First-principles data

DFT (PBEsol) predicts that ordered Ba0.75Sr0.25O2 (space group No. 71) has a formation energy of -1.97 eV per atom.

PBEsol+U gives VLa2MgO6 (space group No. 148) a largest spin moment on one atom of 0.952 μB.

hybrid DFT (HSE06) predicts that ZnPd3 (space group No. 139) has a volume of 14.7 Å³ per atom.

DFT (PBEsol) gives AuNa5O2Te (space group No. 123) a lowest optical phonon at the zone centre (negative if imaginary) of 72.17 cm⁻¹, a mean electronic relative permittivity of 3.888, a mean lattice thermal conductivity at 300 K of 2.362 W/(m K), a lattice thermal conductivity across the c axis at 300 K of 2.349 W/(m K), a lattice thermal conductivity along the c axis at 300 K of 2.386 W/(m K) and a mean lattice thermal conductivity at 300 K with a single isotope of each element of 2.368 W/(m K).

HISS gives InHf2C MAX phase (16 GPa) a volume of 16.0 Å³ per atom.

DFT (r2SCAN) gives hexagonal MoP a bulk modulus of 229 GPa. As measured, MoP (P-6m2) has a bulk modulus of 213 GPa (WC-type hexagonal, powder, 300 K, high-pressure synchrotron XRD).

hybrid DFT (HSE06) gives CrY2N (space group No. 166) (biaxially strained by +3% in the (0001) plane) a lowest optical phonon at the zone centre (negative if imaginary) of 72.46 cm⁻¹.

PET-OMat-S (machine-learned potential) predicts that SnMn3Sc2 (space group No. 12) has a highest zone-centre vibration of the computed cell of 231.8 cm⁻¹.

DFT (r2SCAN) gives InVTiHfC (space group No. 47) a density of states within about 0.4 eV of the Fermi level of 0.661 states/eV per atom and a highest zone-centre vibration of the computed cell of 673.7 cm⁻¹.

DFT (r2SCAN) predicts that CsCl-type RhMn (biaxially strained by +2.4% in the (110) plane) has a magnetic moment of 2.10 μB per atom.

DFT (PBEsol) predicts that LaZnSi (space group Pmmm) has a formation energy of -0.65 eV per atom.

DFT (r2SCAN) predicts that In4Sr3O9 (space group No. 155) has a mean electronic relative permittivity of 4.020, a long-wavelength refractive index (mean over directions) of 2.005 and a birefringence (extraordinary less ordinary index) of 0.039.